[GW (G0W0 from HSE06)] rhombohedral MgK2C2O6 in R-3m, substitutional B impurity at the C site, 1/8 substitution: calculated maximum gap around the Fermi energy = 4.811 eV
[HSE06 hybrid DFT] tetragonal Al3PAs2 in I-4m2, neutral Al vacancy (next to 4 As), cell size N_atoms = 30: calculated maximum gap around the Fermi energy = 1.018 eV, calculated HOMO-LUMO gap = 0.581 eV, cell spin magnetic moment = 3 Bohr magnetons, largest atomic spin magnetic moment = 0.292 Bohr magnetons
[HSE06 hybrid DFT] tetragonal ZnCdGe2As4 in I-4: calculated maximum gap around the Fermi energy = 0.708 eV, calculated HOMO-LUMO gap = 0.708 eV
[LDA (VWN)] PbO in I4/m: calculated maximum gap around the Fermi energy = 1.238 eV, calculated HOMO-LUMO gap = 1.238 eV [lab value: PbO (phase not stated): band gap 2.0 eV]
[mBEEF] CaIrO3-type MgGeO3, substitutional P impurity at the Mg site, 1/6 substitution: calculated maximum gap around the Fermi energy = 1.221 eV, calculated HOMO-LUMO gap = 0.430 eV [lab value: undoped MgGeO3 (Pbca): optical gap 5.68 eV (polycrystal, 295 K, diffuse reflectance)]
[PBE0] orthorhombic Al3Ga2As3Sb2 in Imm2, neutral Al antisite on the Ga site (next to 4 As), cell size N_atoms = 30: calculated maximum gap around the Fermi energy = 2.096 eV, calculated HOMO-LUMO gap = 2.096 eV
[GGA-PBEsol] orthorhombic SnTi2PbO6 in Amm2: calculated maximum gap around the Fermi energy = 1.226 eV, calculated HOMO-LUMO gap = 1.226 eV
[HSE06 hybrid DFT] Mg2WO5 in Cmcm, N substituting for O (3-fold site), 1 in 30: calculated maximum gap around the Fermi energy = 3.050 eV, calculated HOMO-LUMO gap = 3.050 eV, cell spin magnetic moment = 1 Bohr magnetons, largest atomic spin magnetic moment = 0.652 Bohr magnetons
[r2SCANh] monoclinic Ba4GeTeI2 in P2/m, substitutional Si impurity at the Ge site, 1/4 substitution: calculated maximum gap around the Fermi energy = 0.550 eV, calculated HOMO-LUMO gap = 0.550 eV
[HSE06 hybrid DFT] monoclinic ordered SrS0.8Se0.2 in C2/m, substitutional P impurity at the S site (site 2 of 2), 1/12 substitution: calculated maximum gap around the Fermi energy = 1.566 eV, calculated HOMO-LUMO gap = 1.285 eV, cell spin magnetic moment = 1 Bohr magnetons
[GGA-PBEsol] BaRhSbO6 in P312, S substituting for O, 16.7% S: calculated maximum gap around the Fermi energy = 1.404 eV, calculated HOMO-LUMO gap = 0.000 eV
[PBEsol+U] scheelite-type VScO4 in I41/a, substitutional Bi impurity at the Sc site, 1/8 substitution: calculated maximum gap around the Fermi energy = 2.412 eV, calculated HOMO-LUMO gap = 2.412 eV [lab value: undoped VScO4 (I41/amd): optical gap 3.49 eV (77 K, lowest band of the luminescence excitation spectrum)]